Calculated properties

1. Ba2Ni3 (P-3m1, #164): r²SCAN lattice constant a 4.166 Å, lattice constant c 9.253 Å, density 5.380 g/cm³, mean distance to the nearest neighbour 2.540 Å, mean distance from Ni to its 6 nearest neighbours 2.435 Å
2. Mg6Ga3Si2Ge (C2, #5), -1.6% biaxial strain parallel to (001): r²SCAN lattice constant a 8.755 Å, lattice constant b 9.404 Å, lattice constant c 5.744 Å, density 3.539 g/cm³, mean distance to the nearest neighbour 2.562 Å, shortest distance from Mg to its first shell of neighbours 2.655 Å
3. LaCuO3 (R-3c), -2.4% uniaxial strain along [0001]: r²SCAN lattice constant a 5.531 Å, lattice constant c 12.86 Å, density 7.324 g/cm³, mean distance to the nearest neighbour 2.051 Å, shortest distance from Cu to its first shell of neighbours 1.944 Å, longest distance from Cu to its first shell of neighbours 1.944 Å; vs expt.: unstrained LaCuO3 (R-3c): a = 5.499, c = 13.217 Å (diffraction)
4. In2Al3PAs4 (I-4m2, #119), at 2 GPa: r²SCAN lattice constant a 4.066 Å, lattice constant c 28.77 Å, density 4.478 g/cm³, mean distance to the nearest neighbour 2.459 Å, shortest distance from In to its first shell of neighbours 2.589 Å, longest distance from In to its first shell of neighbours 2.591 Å
5. GaAl3N3P (Amm2): r²SCAN lattice constant a 3.296 Å, lattice constant b 6.697 Å, lattice constant c 9.231 Å, density 3.646 g/cm³, mean distance to the nearest neighbour 1.983 Å
6. In2GaN2As (P3m1, #156): r²SCAN lattice constant a 3.681 Å, lattice constant c 9.080 Å, density 6.271 g/cm³, mean distance to the nearest neighbour 2.133 Å
7. InAlO3 (R3m, #160): r²SCAN lattice constant a 3.243 Å, lattice constant c 17.94 Å, density 5.787 g/cm³, mean distance to the nearest neighbour 1.936 Å, shortest distance from In to its first shell of neighbours 2.164 Å, longest distance from In to its first shell of neighbours 2.184 Å
8. A15 triniobium tin (Pm-3n, #223): r²SCAN lattice constant a 5.305 Å, density 8.841 g/cm³, mean distance to the nearest neighbour 2.731 Å; vs expt.: a = 5.289 Å (beta-W type, polycrystal, X-ray diffraction), density 8.95 g/cm³ (Cr3Si type)